DFT results

tetragonal LaLuV₂O₈ (space group No. 119) was studied in r²SCAN0, where its calculated energy gap equals 5.5 eV.

Within DFT-HSE06, triclinic Ca₄Al₃GaAs₄O₄ (space group No. 1) is found to have a calculated energy gap of 2.7 eV.

CdPbBi2 (space group I-42d) was studied in WC, where its calculated energy gap equals 0.0 eV.

Within DFT-r2SCAN, NiAu2CuSn2 (space group Immm) (+2.25% uniaxial strain along [001], other dimensions held) is found to have a calculated energy gap of 0.0 eV.

Within DFT-HSE06, tetragonal FeO₂ (iron dioxide) (space group No. 102) (-0.8% uniaxial strain along [100]) is found to have a calculated energy gap of 1.3 eV.

beta-PtO2 (space group Pnnm) (-3% uniaxial strain along [001]) was studied in DFT-r2SCAN, where its calculated energy gap equals 1.0 eV. In experiments on PtO2 (P-3m1), the band gap is 1.3 eV (film, optical).

Within LC-ωPBE, rhombohedral ordered MgS₀.₅Te₀.₅ (space group No. 166) is found to have a calculated energy gap of 5.7 eV.

Within MN12-L, monoclinic LaBiO₂Se (space group No. 11) (+3% uniaxial strain along [001], other dimensions held) is found to have a calculated energy gap of 2.2 eV.

Within DFT-HSE06, cubic Ge₂SiN₄ (space group No. 227) (+3% biaxial strain in the (111) plane, other dimensions held) is found to have a calculated energy gap of 2.6 eV.

Within GW (G0W0@HSE06), triclinic SbBr₃ (antimony(III) bromide) (space group No. 2) (at 3 GPa) is found to have a calculated energy gap of 3.1 eV.

Within WC, V2ZnCu (space group P4mm) is found to have a calculated energy gap of 0.0 eV.

Within DFT-PBEsol, orthorhombic BaSrCaFeO₅ (space group No. 44) (at 8 GPa) is found to have a calculated energy gap of 0.0 eV.

trigonal ordered GaTe₀.₂₅S₀.₇₅ (space group No. 156) was studied in ωB97X, where its calculated energy gap equals 5.2 eV.

Within DFT-r2SCAN, monoclinic CaMg₃Se₄ (space group No. 8) (at 1 GPa) is found to have a calculated energy gap of 2.4 eV.

monoclinic Na₂MgZrS₄ (space group No. 10) (on the lattice of Na2MgZrSe4) was studied in DSH, where its calculated energy gap equals 3.0 eV.

orthorhombic InAlPAs (space group No. 25) (+3% biaxial strain in the (001) plane, other dimensions held) was studied in M06-SX, where its calculated energy gap equals 1.6 eV.

YRuGeSi2 (space group Fmm2) was studied in DFT-r2SCAN, where its calculated energy gap equals 0.0 eV.

HfTi3Si2 (space group P-3m1) was studied in DFT-r2SCAN, where its calculated energy gap equals 0.0 eV.

Cu3Au-type Ni₃Mn was studied in MGGAC, where its calculated energy gap equals 0.0 eV. When it is measured, the band gap is 0 eV (ordered fcc, metallic, no gap).

rhombohedral LiHgN (space group No. 160) (on the lattice of LiCdN) was studied in DFT-PBEsol, where its calculated energy gap equals 0.0 eV.

hexagonal YFI₂ (space group No. 194) (-3% biaxial strain in the (11-20) plane) was studied in DD-RSH-CAM, where its calculated energy gap equals 4.2 eV.

InGa3Te3S (space group P3m1) (-1% biaxial strain in the (0001) plane) was studied in MN15, where its calculated energy gap equals 2.5 eV.

tetragonal Sc₄HfTiIn₆ (space group No. 139) was studied in DFT-HSE06, where its calculated energy gap equals 0.0 eV.

orthorhombic HfTa₂W₃ (space group No. 38) was studied in AM05, where its calculated energy gap equals 0.0 eV.